When tsumoite (bismuth monotelluride) (compare: elements) is calculated with GGA-PBE, the V_atom (PBE) is 36.31 Å3/atom and the GGA-PBE formation energy E_form is -0.201 eV/atom. In experiments on it, the volume is 33.94 Å³/atom (diffraction) and the formation enthalpy is -34 kJ/mol (298 K, EMF of concentration cells).
When AlB2-type tantalum diboride (compare: mixture) is calculated with GGA-PBE, the V_atom (PBE) is 9.22 Å3/atom and the GGA-PBE formation energy E_form is -0.653 eV/atom. In experiments on it, the volume is 8.98 Å³/atom (diffraction) and the formation enthalpy is -194.7 kJ/mol (298 K, calorimetry).
When Cs4MnS4 (P-1) (compare: mixture) is calculated with GGA-PBE, the V_atom (PBE) is 36.69 Å3/atom, the GGA-PBE formation energy E_form is -0.928 eV/atom and the maximum atomic magnetic moment (PBE) is 3.84 Bohr magnetons.
We ran GGA-PBE on Cu3NaS2 (P-42m, #111) (compare: mixture) and found that its V_atom (PBE) is 21.94 Å3/atom and its GGA-PBE formation energy E_form is -0.406 eV/atom.
We ran GGA-PBE on PrLaN2 (P3m1, #156) (compare: mixture) (remark: 4f levels left out) and found that its V_atom (PBE) is 21.64 Å3/atom and its GGA-PBE formation energy E_form is -1.240 eV/atom.
When solid hydrogen peroxide (H2O2) (compare: mixture) is calculated with GGA-PBE, the V_atom (PBE) is 8.93 Å3/atom and the GGA-PBE formation energy E_form is -0.522 eV/atom. Experimentally, it has a volume of 8.24 Å³/atom (diffraction).
When β-cupric pyrophosphate (compare: mixture) is calculated with GGA-PBE, the V_atom (PBE) is 11.80 Å3/atom, the GGA-PBE formation energy E_form is -1.566 eV/atom and the maximum atomic magnetic moment (PBE) is 0.60 Bohr magnetons. Experiment gives it a volume of 10.91 Å³/atom (diffraction).
We ran GGA-PBE on rhombohedral double perovskite TaBiBa2O6 (compare: mixture) and found that its V_atom (PBE) is 16.12 Å3/atom and its GGA-PBE formation energy E_form is -2.534 eV/atom.
When tetragonal zirconium(II) hydride (compare: elements) is calculated with GGA-PBE, the V_atom (PBE) is 9.20 Å3/atom and the GGA-PBE formation energy E_form is -0.575 eV/atom. As measured, it has a volume of 9.13 Å³/atom (diffraction) and a formation enthalpy of -40.5 kcal/mol (298 K, decomposition pressures).
We ran GGA-PBE on Cs3CrO4F (I4/mcm) (compare: mixture) and found that its V_atom (PBE) is 23.19 Å3/atom and its GGA-PBE formation energy E_form is -2.183 eV/atom.
When Pd4Y3Si4 (Immm, #71) (compare: mixture) is calculated with GGA-PBE, the V_atom (PBE) is 18.00 Å3/atom and the GGA-PBE formation energy E_form is -0.958 eV/atom.
We ran GGA-PBE on Ca2(OH)4·3H2O (C2) (compare: mixture) and found that its V_atom (PBE) is 9.54 Å3/atom and its GGA-PBE formation energy E_form is -1.466 eV/atom.
When potassium aluminium sulfate (KAl(SO4)2) (P-3m1, #164) (compare: structure) is calculated with GGA-PBE, the V_atom (PBE) is 14.51 Å3/atom and the GGA-PBE formation energy E_form is -1.834 eV/atom. Experiment gives KAl(SO4)2 (P321) a volume of 12.72 Å³/atom (diffraction).
When zinc aluminum selenide (ZnAl2Se4) (Amm2, #38) (compare: structure) is calculated with GGA-PBE, the V_atom (PBE) is 24.78 Å3/atom and the GGA-PBE formation energy E_form is -0.791 eV/atom. As measured, ZnAl2Se4 (I-4) has a volume of 23.58 Å³/atom (diffraction).
We ran GGA-PBE on Mn5Si3-type Zr5Si3 (P63/mcm) (compare: mixture) and found that its V_atom (PBE) is 19.32 Å3/atom and its GGA-PBE formation energy E_form is -0.833 eV/atom. Measurements on Zr5Si3 (P63/mcm) find a volume of 18.71 Å³/atom (diffraction) and a formation enthalpy of -613 kJ/mol.
When SnPd2Li2 (R3m, #160) (compare: mixture) is calculated with GGA-PBE, the V_atom (PBE) is 15.79 Å3/atom and the GGA-PBE formation energy E_form is -0.573 eV/atom.
We ran GGA-PBE on SnCd2S4 (Imma, #74) (compare: mixture) and found that its V_atom (PBE) is 23.97 Å3/atom and its GGA-PBE formation energy E_form is -0.490 eV/atom.
We ran GGA-PBE on vanadium(II) oxide (VO) (Pmmn, #59) (compare: mixture) and found that its V_atom (PBE) is 9.54 Å3/atom, its GGA-PBE formation energy E_form is -1.663 eV/atom and its maximum atomic magnetic moment (PBE) is 1.72 Bohr magnetons. Experiment gives VO (Fm-3m) a volume of 8.74 Å³/atom (diffraction) and a formation enthalpy of -100 kcal/mol (298 K).
We ran GGA-PBE on OsZrP (P-62m, #189) (compare: mixture) and found that its V_atom (PBE) is 15.50 Å3/atom and its GGA-PBE formation energy E_form is -0.940 eV/atom.
When K4RhO4 (I4/m) (compare: mixture) is calculated with GGA-PBE, the V_atom (PBE) is 19.33 Å3/atom, the GGA-PBE formation energy E_form is -1.167 eV/atom and the maximum atomic magnetic moment (PBE) is 1.27 Bohr magnetons.
We ran GGA-PBE on Hf3MnN3 (P4/mmm, #123) (compare: mixture) and found that its V_atom (PBE) is 11.91 Å3/atom, its GGA-PBE formation energy E_form is -1.435 eV/atom and its maximum atomic magnetic moment (PBE) is 0.62 Bohr magnetons.
When Gd(OH)3·H2O (P21, #4) (compare: mixture) is calculated with GGA-PBE, the V_atom (PBE) is 9.01 Å3/atom, the GGA-PBE formation energy E_form is -1.632 eV/atom and the maximum atomic magnetic moment (PBE) is 6.85 Bohr magnetons.
When Y3Ag3Sn2Se8 (R-3m) (compare: mixture) is calculated with GGA-PBE, the V_atom (PBE) is 25.33 Å3/atom and the GGA-PBE formation energy E_form is -0.987 eV/atom.
We ran GGA-PBE on W3Ni3C (Fd-3m) (compare: mixture) and found that its V_atom (PBE) is 12.15 Å3/atom and its GGA-PBE formation energy E_form is -0.044 eV/atom.